{"formula": "LiGaSe2", "sg": "I4/mcm", "xc": "a calculation of effective masses (r2SCAN on HSE06+D3's structure, without spin-orbit coupling)", "effective hole mass m_h* along the direction of smallest mass [m₀]": 0.43, "hole effective mass in the heaviest direction [m₀]": 1.70, "energy separation to the next band at the valence band maximum [eV]": 0.57, "minimum CB to CB+1 separation ΔE_min around the CBM [eV]": 1.94, "closest approach in energy of the top valence band to the next lower band around the VBM [eV]": 0.39, "average effective mass of the heavier carrier (r2SCAN) [m₀]": 0.58}
{"formula": "Mg₉NiCu₈Sn₉", "sg": "P31m", "xc": "r2SCAN meta-GGA", "ΔE_f [eV per atom]": -0.20}
{"formula": "WReSb", "sg": "F4̄3m", "xc": "r2SCAN meta-GGA", "mean atomic volume [Å3/atom]": 19.4}
{"formula": "LiCuO₂", "sg": "C2/m", "xc": "r2SCAN+rVV10", "static relative permittivity": 13.2}
{"formula": "cubic perovskite BaMoO3", "sg": "Pm-3m", "xc": "DFT (PBEsol)", "mean atomic volume [Å3/atom]": 12.9}
{"formula": "LuNi", "sg": "Pnma", "xc": "r2SCAN, from the optical spectrum", "intraband plasma energy ħω_p [eV]": 4.07}
{"formula": "YAlBr₆", "sg": "R3", "xc": "r2SCAN meta-GGA", "ΔE_f [eV per atom]": -1.68}
{"formula": "Th₂OsGe₂", "sg": "C2/m", "xc": "PBEsol, at 300 K with vibrations", "mean atomic volume at T = 300 K from the PBEsol functional with lattice vibrations [Å3/atom]": 22.59}
{"formula": "CsNaZrTe₃", "sg": "P2₁/m", "xc": "the learned potential PET-MAD, at its own relaxed structure and not DFT's", "V_0 (MLIP-relaxed structure) [Å3/atom]": 39.75, "MLIP formation energy (MLIP-relaxed structures) [eV per atom]": -1.210, "MLIP energy above competing phases (MLIP-relaxed structures) [meV atom⁻¹]": 23}
{"formula": "columbite iridium oxide", "xc": "r2SCAN meta-GGA", "mean atomic volume [Å3/atom]": 10.5, "measured": "IrO2 (P42/mnm): volume = 10.68 Å³/atom (diffraction)"}
{"formula": "Na2InGaS4", "sg": "I-4", "xc": "r2SCAN+rVV10", "shear modulus [GPa]": 9.5, "tensile modulus [GPa]": 26.1}
{"formula": "Cs₂LiAlSb₂", "sg": "Ibam", "xc": "r2SCAN+rVV10", "density [g/cm³]": 4.41, "energy of cohesion [eV per atom]": 2.76}